DFT results

crystal; symmetry; case; method; remark; result; measured
HOF; P212121; -; r2SCAN+rVV10; -; mean atomic volume 8.9 Å^3/atom; -
Ti₂WB₂C₂; R3̄m, No. 166; -; r2SCAN with the coupling to phonons; -; electronic specific heat coefficient γ calculated with r2SCAN 5.73 mJ/(mol K²); -
CrMn₄Cu₂Al₅Si₆; P4mm, No. 99; -; r2SCAN meta-GGA; -; magnetic moment 0.00 μB per atom; -
AlMoO2(OH)2; P21; -; r2SCAN+U; -; formation energy -2.08 eV/atom; -
KYHf₃CN₄; R3m, No. 160; -; an estimate of the branch point (r2SCAN); by a rule for s and p bands; E_BP − E_VBM 0.47 eV; -
ordered Sb₂Se₂.₅S₀.₅; R3m, No. 160; (101̄7)-oriented surface; r2SCAN+rVV10; -; surface energy 0.34 J m⁻²; -
Cd₃O₂Se; Cmcm, No. 63; -; r2SCAN+rVV10; -; calculated energy gap 0.00 eV; -
Ni2Ga2Ge2O9; P-3c1; -; r2SCAN+U; -; formation energy -1.79 eV/atom; -
NaSnN; P6₃mc, No. 186; -; r2SCAN meta-GGA; -; r2SCAN electronic dielectric constant 7.44; -
Li₂Cu₅S₅; P6₃/mmc, No. 194; -; r2SCAN meta-GGA; -; "crystal density 4.27 g/cm³; energy relative to competing phases 36 meV per atom; E_coh 3.67 eV/atom; electronic DOS g(E_F) 0.71 per eV per atom"; -
CeTiN₂; C2/m, No. 12; -; r2SCAN meta-GGA; -; formation energy -1.78 eV/atom; -
V₈O; P4₂/mnm, No. 136; -; phonons alone in r2SCAN, at 300 K; -; "r2SCAN electron mean free path at 300 K, including any spin-orbit correction 3.0 nm; ρ_ph(300 K) 40.33 uOhm cm"; -
OF2; Aea2; -; BSE on r2SCAN; -; "fluorine K-edge XANES linear dichroic signal 4.72 Mb; E_CBM − E_peak for the first F K-edge XANES peak (BSE) 8.7 eV"; -
In4S3; Pnma; temperature: 900, bands: hse06, carriers: holes, doping: 19; AMSET without the carriers' screening of phonons (r2SCAN's bands fitted to HSE06's, with spin-orbit coupling); -; "hole mobility at 900 K (AMSET) 1 cm²/(V s); hole mobility μ_h at 900 K along the second-highest-mobility axis (AMSET) 1 cm²/(V s); Fröhlich scattering fraction for holes in the impurity-free crystal at 900 K 92 %; inverse hole lifetime due to polar phonons in the impurity-free crystal at 900 K 1086.6 per ps; hole mobility at p = 10¹⁹ cm⁻³ and 900 K (AMSET) 1 cm²/(V s); electrical conductivity σ computed with AMSET for 10¹⁹ cm⁻³ hole doping at 900 K 1 S/cm"; -
RhIrS₃; R3̄, No. 148; temperature: 600, bands: hse06, carriers: holes, doping: 19; phonons at Γ and the response to a field (r2SCAN+rVV10); -; "static dielectric constant ε_s (AMSET input) 19.4; effective POP energy 38 meV"; -
CsLu(SeO3)I2; P21/m; temperature: 300; r2SCAN meta-GGA; -; c-axis κ_lat at 300 K from first-principles Boltzmann transport (r²SCAN) 0.33 W/(m K); -
Ni₃Sn₄; C2/m, No. 12; -; r2SCAN meta-GGA; -; mean atomic volume 17.7 Å^3/atom; volume 17.86 Å³/atom (diffraction)
Ag3In8Ga; P422; -; r2SCAN meta-GGA; -; "width of the hyperbolic energy window 0.00 eV; CIELAB chroma 1; CIE 1976 lightness (L*) 94; a* (CIE 1976 L*a*b*) 0.00; b* 1; minimum plasma energy over polarizations 6.57 eV"; -
InAlO₃; P6₃/mmc, No. 194; -; r2SCAN meta-GGA; -; ε_s 9.9; -
Y₂Zr₃N₆; C2/m, No. 12; -; HSE06 hybrid DFT; -; calculated energy gap 1.50 eV; -
SbAs₃O₆; R3c, No. 161; -; r2SCAN meta-GGA; -; "crystal density 4.58 g/cm³; energy relative to competing phases 82 meV per atom; E_coh 4.05 eV/atom"; -
Mn₃Ni₅; Cmmm, No. 65; -; r2SCAN meta-GGA; -; "crystal density 8.28 g/cm³; energy relative to competing phases 29 meV per atom; E_coh 4.34 eV/atom; electronic DOS g(E_F) 0.62 per eV per atom"; -
Na6(XeO6)(O2); P-1; -; r2SCAN meta-GGA; -; magnetic moment 0.00 μB per atom; -
Pb2Ta2O7; Cmc21; (110) surface; r2SCAN meta-GGA; -; surface energy 0.74 J m⁻²; -
Rb₃Te; Pnma, No. 62; (010)-oriented surface; r2SCAN meta-GGA; -; surface energy 0.12 J m⁻²; -
CaHfNi2BiSb; P-4m2; -; HSE06 hybrid DFT; -; calculated energy gap 0.36 eV; -
ordered In₀.₅Al₀.₅P; I4̄2d, No. 122; (102)-oriented surface; r2SCAN+rVV10; -; surface energy 1.00 J m⁻²; -
YCl3; R-3c; -; HSE06 hybrid DFT; -; calculated direct band gap 6.15 eV; -
GdAlWO₆; Pna2₁, No. 33; -; Meep, on r2SCAN with the gap of HSE06; -; "wire-grid polarizer extinction ratio at 193 nm 34.1 dB; WGP transmission T (λ = 193 nm) 29 %"; -
YBO₃; R3̄c, No. 167; -; r2SCAN meta-GGA; -; "shear elastic modulus 59 GPa; E 157 GPa"; -
GaBCH₃F₃; P3̄m1, No. 164; -; HSE06 hybrid DFT; -; calculated direct band gap 6.05 eV; -
Ag₂In₂Te₃Se; C2, No. 5; temperature: 900, bands: hse06, carriers: holes, doping: 19; perturbation theory (r2SCAN); -; electronic relative permittivity ε_el provided to AMSET 9.5; -